First-principles data

Crystal, Symmetry, Case, experiment, Method, Remark, Result
Li2BaCrO4, I-42m, parallel spin alignment, -, r2SCAN+SOC, -, "largest spin moment on one atom 1.810 μB; largest orbital moment on one atom, in size 0.028 μB"
VSn3Se8, P2/m, -, -, HSE06 hybrid DFT, -, largest spin moment on one atom 1.863 μB
ferric antimonate, I4_1md, biaxially strained by +2.4% in the (001) plane, -, optB88-vdW, -, largest spin moment on one atom 3.867 μB
C4H12CuN2O4, P21/c, at 0.5 GPa, -, rVV10, -, largest spin moment on one atom 0.583 μB
iron(II) diphosphate, C2/m, -0.5% axial strain in the [010] direction, -, HSE06 hybrid DFT, -, "largest spin moment on one atom 3.725 μB; energy relative to the unstrained cell 0.169 meV/atom; uniaxial stress, positive in tension -0.651 GPa"
Mg2In3MnS8, R-3m, at p = 1 GPa, -, HSE06 hybrid DFT, -, largest spin moment on one atom 4.175 μB
Sr2MnZnO2SeS, P3m1, -, -, vdW-DF-cx, -, largest spin moment on one atom 4.404 μB
Sr2RuMnO6, I4/m, -, -, mBEEF, not the ground state, largest spin moment on one atom 2.706 μB
C10H24Cu2N4O8, P-1, at p = 8 GPa, -, HSE06+D3(BJ), not the ground state, largest spin moment on one atom 0.692 μB
SrCoPdO6, P-31m, +1% axial strain in the [0001] direction, -, HSE06 hybrid DFT, -, largest spin moment on one atom 1.097 μB
VGaF3, Pm-3m, -2% biaxial strain in the (001) plane, -, r2SCAN0, -, "largest spin moment on one atom 2.399 μB; energy relative to the unstrained cell 7.254 meV/atom; mean in-plane stress, positive in tension -4.365 GPa"
Mg4VO5, I4/m, ↑↑↓, -, HSE06 hybrid DFT, -, largest spin moment on one atom 2.624 μB; energy relative to the parallel start -28.67 meV per V atom
Pb2IrO4, P4/mmm, on the lattice of Ba2IrO4, -, r2SCAN meta-GGA, -, largest spin moment on one atom 1.683 μB
elemental iron, Fm-3m, "+1.5% [111] uniaxial strain, lateral dimensions fixed", "unstrained Fe (γ (fcc)): ordered moment 0.7 μB (for Fe, precipitates in fcc copper, 1.5-4.6 K, neutron diffraction)", PBEsol+SOC, doubtful, largest spin moment on one atom 0.450 μB
MoGa2SbO8, Cmmm, -, -, TASK, not the ground state, largest spin moment on one atom 0.969 μB
chromium diarsenide, Pnn2, -, -, N12, -, largest spin moment on one atom 1.835 μB
Mg2Sc2MnS6, C2/m, -, -, GGA-PBEsol, -, largest spin moment on one atom 4.218 μB
LaMnSbO6, P312, biaxially strained by +1% in the (0001) plane, -, r2SCAN+rVV10, -, "largest spin moment on one atom 2.655 μB; orbital moment of the most magnetic element -0.019 μB; energy relative to the unstrained cell 2.412 meV/atom; mean in-plane stress, positive in tension 2.938 GPa"
CsReF6, R-3, -, -, optB86b-vdW, -, largest spin moment on one atom 1.595 μB
Ba2IrCuO6, I4/m, biaxially strained by +3% in the (100) plane, -, HSE06 hybrid DFT, doubtful, largest spin moment on one atom 1.656 μB
C12H10CuN12, P-1, "+1.5% (001) biaxial strain, out-of-plane dimension fixed", -, PBE0-1/3, -, largest spin moment on one atom 0.786 μB
NaTbO2, R-3m, -, -, PBEsol+SOC, -, "largest spin moment on one atom 5.737 μB; largest orbital moment on one atom, in size 1.205 μB"
CsGdS2, P6_3/mmc, -, -, SOGGA, -, largest spin moment on one atom 6.780 μB
Pd3Co2In2, C2/m, -, -, PBEsol+SOC, -, "largest spin moment on one atom 1.535 μB; largest orbital moment on one atom, in size 0.091 μB"
Cs2RuF6, P-3m1, -, -, mBEEF, -, largest spin moment on one atom 1.584 μB
Pd2CrTe4, C2/m, up-down-up-down spin configuration, -, r2SCAN meta-GGA, -, largest spin moment on one atom 3.368 μB
Ti4CrCN4, I4mm, -, -, HSE06 hybrid DFT, -, largest spin moment on one atom 2.614 μB
γ-MnS, P63mc, at 3 GPa, "MnS (wurtzite, P63mc) at ambient pressure: ordered moment 5 μB (for Mn)", HSE06 hybrid DFT, not the ground state, largest spin moment on one atom 4.490 μB
plutonium(III) oxyfluoride, P4/nmm, -, -, PBEsol+U, -, largest spin moment on one atom 4.381 μB
Ca2IrAlO6, C2/m, -, -, DFT-LDA, -, largest spin moment on one atom 0.000 μB
Cs2KCrBrCl5, I4mm, -, -, HSE06 hybrid DFT, -, largest spin moment on one atom 2.965 μB
gadolinium stannate, Fd-3m, -, "ordered moment 6 μB (pyrochlore, for Gd, 0.1 K, powder neutron diffraction)", GGA-PBEsol, -, largest spin moment on one atom 6.783 μB